Simulation summary

HSE06 gives tetragonal Ba2SrZr2O7 (barium strontium zirconium oxide) (space group I4/mmm, No. 139) a calculated least direct gap of 4.97 eV.

HSE06 gives rhombohedral YPtI (yttrium platinum iodide) (space group R-3m, No. 166) a calculated least direct gap of 0.95 eV and a calculated band gap with spin-orbit coupling of 0.79 eV.

HSE06 predicts that orthorhombic LiCa3Ag2P3 (lithium calcium silver phosphide) (space group Amm2, No. 38) has a calculated least direct gap of 1.18 eV.

Experiment gives PbSe0.5Te0.5 (alloy, Fm-3m) a band gap of 0.3 eV (300 K, optical gap). HSE06 predicts that rhombohedral Pb2 Se1 Te1 (space group R-3m, No. 166) has a calculated least direct gap of 0.94 eV.